First-principles data

MACE-MPA-0 (machine-learned potential) run on PdBaGe3 (I4mm, no. 107), at 1 GPa finished: minimum optical phonon frequency ω_min at the Γ point (imaginary modes negative) = 84.55 cm-1
MS-B86bl run on ScNa2SbTe4 (P2/m, no. 10) finished: electron effective mass = 0.19 mₑ
HSE06 run on CsICl2 (P63/mmc) finished: calculated direct band gap = 3.603 eV
rev-vdW-DF2 run on YCa3 (Pm-3m, no. 221) finished: average volume per atom = 37.9 Å^3/atom
HSE06 run on Cu2BaGeS3Se (P1, no. 1), -1% biaxial strain in the (100) plane finished: calculated direct band gap = 1.815 eV
r2SCAN run on MgBa2S2BrCl (I4mm, no. 107) finished: static relative permittivity = 14.1
HSE06 run on InTaF6 (Fm-3m, no. 225) finished: electron effective mass = 2.51 mₑ
HSE06 run on Zn3AuPd2 (P4/mmm, no. 123) finished: minimum optical phonon frequency ω_min at the Γ point (imaginary modes negative) = 59.38 cm-1
optB86b-vdW run on SbTe5 (P2/m) finished: D(E) averaged from about 0.2 eV below to about 0.2 eV above E_F = 0.477 states/eV per atom
PBEsol run on θ-Al2O3, +2% biaxial strain in the (001) plane, other dimensions held finished: static relative permittivity = 9.4; vs measured: unstrained Al2O3 (alumina): static permittivity 9.5
HSE06 run on NbAs2 (P6422, no. 181) finished: average volume per atom = 16.5 Å^3/atom; vs measured: NbAs2 (C2/m): volume 18.01 Å³/atom (295 K, diffraction)
r2SCAN run on ZrMo2O8 (Pmn21) finished: a = 5.908 Å, unit cell dimension b = 7.341 Å, c = 9.195 Å, theoretical density = 3.423 g/cm³, avg. NN distance r_NN = 1.782 Å, shortest Zr–X distance (X in the first shell) = 2.051 Å; vs measured: a = 5.88, b = 7.316, c = 9.139 Å (295 K, time-of-flight neutron powder diffraction, on the paper's own axes); ZrMo2O8 (phase not stated): density 3.9 g/cm³